vdW-DF3-opt1 run on zinc-blende ZnS (F-43m) finished: cell volume per atom = 19.3 Å^3/atom [experiment: volume 20.51 Å³/atom (diffraction)]
PET-OMat-S (machine-learned potential) run on IrPt3Si2 (Cm, monoclinic) finished: frequency of the lowest Γ-point optical mode (negative values denote imaginary frequencies) = 104.5 cm^-1
r²SCAN+D3(BJ) run on Nb8Sn (Fmmm) finished: E_form = -0.06 eV per atom
BLYP run on Li2AgSO4F (P-42m) (remark: doubtful: the cell and its end members may not have kept one structure) finished: alloy formation enthalpy from the P-43m parent compounds Ag3SO4F and Li3SO4F = 48.78 meV atom⁻¹